First-principles data

Formula, Symmetry, Case, Method, Remark, Result, measured
Ni2Cu2Zn3Ge, R-3m, -, HSE06, -, calculated band gap 0.00 eV, -
Si2ON2, Pbcn, (120) surface, r²SCAN, -, surface energy 2.18 J/m², -
NiRhAl2, Fm-3m, -, r2SCAN+rVV10, -, density 7.14 g/cm³; energy above competing phases 61 meV/atom; cohesive energy 5.41 eV/atom; states at Fermi level 0.60 per eV per atom, -
Cs2Zn3Sn2S8, C2, -, r²SCAN, -, net magnetic moment 0.00 μB per atom, -
Ti3V2Si3, P6_3/mcm, (0001) surface plane, r²SCAN, -, surface energy 2.34 J/m², -
Cu3MoAsSe3, Cmc2_1, -, HSE06, -, calculated least direct gap 1.55 eV; calculated band gap with spin-orbit coupling 1.23 eV, -
LuOsAl, Pnma, -, r²SCAN, -, volume 18.2 Å³ per atom, -
NaAcMg4Zn12N12, R3, -, HSEsol, -, density 6.21 g/cm³; energy above competing phases 49 meV/atom, -
YThSi2, P2_1/m, (001) surface plane, r²SCAN, -, work function 3.22 eV, -
Co3Pt4Si, Cmmm, -, r²SCAN, the magnetic order is undecided, net magnetic moment 0.79 μB per atom, -
WReAlSi3, Amm2, -, r²SCAN, -, volume 13.4 Å³ per atom, -
YHf2, P6/mmm, (21-30) surface plane, r²SCAN, -, work function 3.58 eV, -
YCu3Al4O12, Im-3, -, r²SCAN, -, density 5.36 g/cm³; energy above competing phases 2 meV/atom; cohesive energy 5.61 eV/atom, -
La2W3O12, C2/c, "ion: Cu, by: interstitial, directions: 1", "HSE06 (on a learned potential's structures, which DFT didn't relax again where its forces were small, with any size correction from that potential's own relaxations, and in HSE06's lattice)", -, "migration barrier for interstitial Cu along the easiest path, by HSE06 1.95 eV", -
silicon diselenide, Pna2_1, -, r²SCAN, -, volume 26.2 Å³ per atom, SiSe2 (Ibam): volume = 28.28 Å³/atom (diffraction)
Ca7Al4Ge6, Amm2, -, r²SCAN, -, calculated band gap 0.00 eV, -
Ag5AlTe4, P-42m, -, r2SCAN+rVV10, -, density 6.70 g/cm³; energy above competing phases 110 meV/atom; cohesive energy 3.06 eV/atom; states at Fermi level 0.05 per eV per atom, -
YCdPSe, P3m1, -, r²SCAN, -, electronic permittivity by r2SCAN 8.62, -
TiTa4Re4Os, R-3m, (10-10) surface plane, r²SCAN, -, work function 4.11 eV, -
Co8ZnAl7, Pm-3m, -, r²SCAN, -, shear modulus 127 GPa; Young's modulus 303 GPa, -
KNaCa2Gd4Al2Ti2O16, Cmm2, -, r²SCAN, the magnetic order is undecided, largest atomic moment 6.85 μB; magnetisation 0.00 T; lead of parallel spins over the best other order -2 meV per magnetic atom, -
CaCu3O4, Pm-3n, (211) surface plane, r2SCAN+U+rVV10, -, ionization potential 5.45 eV, -
La7Bi3O6S9, Cm, -, rev-vdW-DF2, -, volume 23.5 Å³ per atom, -
Ru2GaP, P21, -, r2SCAN+rVV10, -, bulk modulus 197 GPa, -